Computed values

1. LaPtGa2 (001) in Cmcm, 8.6 Å slab: HSE06 calculated electronic band gap 0.00 eV
2. GaS in R-3m, Ru substituting for S, 1 in 14: PBE0 (remark: doubtful) calculated widest band gap in the vicinity of the Fermi level 1.899 eV [observed: GaS (3-layer polytype, R-3m): band gap 2.55 eV (film, room-temperature photoluminescence)]
3. orthorhombic Ti3Sn (110), 15.0 Å slab: HSEsol calculated electronic band gap 0.00 eV
4. NbNi4Al5 in P4/mmm: MACE-MPA-0 (machine-learned potential) GH 77.30 GPa, aggregate Young's modulus Y (VRH) 201.8 GPa, single-crystal elastic constant C11 226.2 GPa, single-crystal elastic constant C12 135.0 GPa, single-crystal elastic constant C13 147.5 GPa, single-crystal elastic constant C33 241.8 GPa
5. CaNi2P2O8 in R-3: WC calculated widest band gap in the vicinity of the Fermi level 1.630 eV, calculated HOMO-LUMO energy gap ΔEHL 1.630 eV
6. CrIr3 in Pm-3m: r²SCAN volume per atom 13.8 Å³/atom
7. Cu2Ru3O8 (100) in C2/m, 14.1 Å slab: MACE-MPA-0 (machine-learned potential) surface energy 0.32 J/m2
8. Mg4Pt5Al in P4/mmm: PET-OMAD-S (machine-learned potential) volume per atom 15.1 Å³/atom
9. Fe6Co2PdPtNi6 in Fmm2: PET-OMat-S (machine-learned potential) shear sound speed (polycrystalline) 2.793 km/s, θD from elastic constants 404.6 K
10. BaWO4 in C2/c, Nb substituting for W, 1 in 4: PBEsol (remark: doubtful: it relaxed to a cell whose proportions differ from the given one's by over 8%) calculated widest band gap in the vicinity of the Fermi level 4.376 eV, calculated HOMO-LUMO energy gap ΔEHL 0.000 eV
11. Al2AsSb (010) in R-3m, 9.5 Å slab: PBEsol workfunction 4.33 eV
12. Sc2Ir5P2 in P4/mmm, neutral iridium vacancy (V(Ir)) (14-fold site), 36-atom host supercell: PBEsol N(E) within ~0.4 eV of EF 0.378 states/eV per atom
13. Pt3Ni5 (110) in P4/mmm, 3.8 Å slab: HSE06 (remark: doubtful) N(E) within ~0.2 eV of EF 0.334 states/eV per atom
14. Ni4Cu5 in I4/mmm: r2SCAN-L magnetic moment 0.12 Bohr magnetons per atom
15. Hf4AuC2P in P-6m2: PET-OMAD-S (machine-learned potential) compression modulus 170 GPa
16. HfPt2Au (110) in P4/mmm, 12.2 Å slab: MACE-MPA-0 (machine-learned potential) surface energy 1.15 J/m2
17. Zr4VC2N3 in Imm2: r²SCAN cell length a 3.241 Å, b 4.524 Å, c-axis length 16.13 Å
18. Cu2Te in Cmcm, free-standing 2D crystal, 1-layer-thick film: rVV10 N(E) within ~0.2 eV of EF 0.559 states/eV per atom
19. Cs5AuAsP in R3m: PBEsol volume per atom 37.4 Å³/atom
20. LaNi4Zn2 in I4/mmm, neutral nickel-on-zinc antisite (Ni(Zn)), 28-site supercell, all Δμ = 0 relative to the elemental phases: MACE-MPA-0 (machine-learned potential) defect formation enthalpy ΔHf 0.36 eV
21. Ir3Co (100) in I4/mmm, 7.5 Å slab: r²SCAN workfunction 5.23 eV
22. MgTi5Ni6 in C2/m: HSE06 N(E) within ~0.4 eV of EF 0.596 states/eV per atom
23. MgMoO4 in C2/c, free-standing 2D crystal, 1-layer-thick film: rVV10 conduction band minimum below the vacuum level 5.02 eV
24. MoRh4Pt4 in I4/mmm: r²SCAN N(E) within ~0.4 eV of EF 0.934 states/eV per atom